crystal	space group	system	lab value	method	remark	result
ordered Ga<sub>0.5</sub>Al<sub>0.5</sub>Sb	P3m1	under 20 GPa	-	HSE06@PBE	-	theoretical smallest direct gap 1.665 eV
W2MoS3Se3	-	sheet	-	GFN1-xTB (tight binding)	-	mean electron mass 0.56 electron masses
AgMnO2	Cmcm	+1% biaxial strain in the (001) plane	-	MACE-MPA-0 (machine-learned potential)	-	volume 13.6 Å³ per atom
Mo<sub>4</sub>N<sub>6</sub>WZr	P3m1	uniaxial strain ∥ [1-100]: -3%	-	CHGNet 0.3.0 (machine-learned potential)	-	volume 10.5 Å³ per atom
delta-titanium hydride	Fm-3m	under 9 GPa	TiH2 (Fm-3m) at ambient pressure: band gap 0 eV (metallic, no gap)	r2SCAN	-	theoretical band gap 0.00 eV
Al<sub>6</sub>NiPt	P-6m2	-	-	PET-OMat-S (machine-learned potential)	-	elastic constant C11 128.9 GPa; elastic constant C12 164.9 GPa; elastic constant C13 55.58 GPa; elastic constant C33 199.9 GPa; elastic constant C44 21.89 GPa
GeO<sub>4</sub>Ti	P2<sub>1</sub>/c	-	-	rigid-ion Morse (force field)	-	volume 9.9 Å³ per atom
GeNi<sub>3</sub>PtSi<sub>3</sub>	Pm	-	-	MACE-MPA-0 (machine-learned potential)	-	energy of formation -0.49 eV per atom
Cs2Ag2TiSe4	P42/mcm	on the lattice of Cs2Ag2TiS4	-	PBEsol	-	mean distance to the nearest neighbour 2.692 Å; mean distance from the Se site to its 3 nearest neighbours 2.517 Å
Cr<sub>4</sub>O<sub>15</sub>Sn<sub>5</sub>Zr	Cmm2	-	-	PBE+U	-	net moment 0.32 μB per atom
ordered ScIn<sub>0.5</sub>Ga<sub>0.5</sub>Se<sub>3</sub>	R3	under biaxial strain of +1% in the (0001) plane	-	PBEsol	-	energy relative to the unstrained cell 1.488 meV/atom; mean in-plane stress, positive in tension 1.065 GPa
TiSi (titanium monosilicide)	Cmmm	uniaxial [001] strain of +2%, laterally clamped	-	revPBE	-	density of states within about 0.2 eV of the Fermi level 0.566 states/eV per atom; mean Fermi velocity 4.651 10⁵ m/s
rhombohedral graphite (C)	R-3m	-2% biaxial strain in the (0001) plane	unstrained C (diamond, Fd-3m): highest zone-centre phonon 1332 cm⁻¹ (single crystal, T2g, Raman)	rev-vdW-DF2	without LO-TO splitting	top optical phonon 1680 cm⁻¹
ordered Ge<sub>0.8</sub>Si<sub>0.2</sub>	C2/m	under biaxial strain of +1.6% in the (100) plane	-	Tersoff (force field)	-	energy relative to the unstrained cell 6.168 meV/atom; mean in-plane stress, positive in tension 2.722 GPa
AgAuIn<sub>4</sub>Sn<sub>4</sub>	C2	at the lattice parameters of CuIn<sub>4</sub>AuSn<sub>4</sub>	-	PBE	-	theoretical band gap 0.00 eV
MoNi	Pm-3m	-	-	PBE	-	volume 13.4 Å³ per atom
Pb2NbSnO6	P4/mmm	-	-	PBE	-	density of states within about 0.2 eV of the Fermi level 0.373 states/eV per atom
NbMoN2	P-3m1	-	-	PBEsol	-	volume 10.1 Å³ per atom
hcp magnesium	P6<sub>3</sub>/mmc	-	shear modulus 17 GPa (hcp), Young's modulus 44 GPa (tensile), C11 58.6 GPa (single crystal), C12 26.2 GPa (hcp, single crystal, 298 K)	PBE	-	density of states within about 0.2 eV of the Fermi level 0.409 states/eV per atom; mean Fermi velocity 9.234 10⁵ m/s; shear modulus (Hill average) 18.66 GPa; Young's modulus (Hill average) 47.90 GPa; elastic constant C11 60.01 GPa; elastic constant C12 26.35 GPa
ClHf<sub>2</sub>N	P-6m2	-	-	PET-OMat-S (machine-learned potential)	-	energy of formation -1.03 eV per atom
HfC (hafnium carbide)	P6<sub>3</sub>/mmc	at the lattice parameters of HfN	-	PBE	-	density of states within about 0.2 eV of the Fermi level 0.229 states/eV per atom
BN	P-6m2	+1.5% biaxial strain in the (0001) plane	-	GLLB-SC	doubtful: the k-points may have missed a band edge, or a crossing of bands	mean electron mass 0.84 electron masses
Co<sub>3</sub>Cu<sub>4</sub>Pt	P3m1	-	-	EAM (force field)	without LO-TO splitting	top optical phonon 299 cm⁻¹
Co2TiRuSi8	Pmm2	-	-	MACE-MPA-0 (machine-learned potential)	without LO-TO splitting	top optical phonon 443 cm⁻¹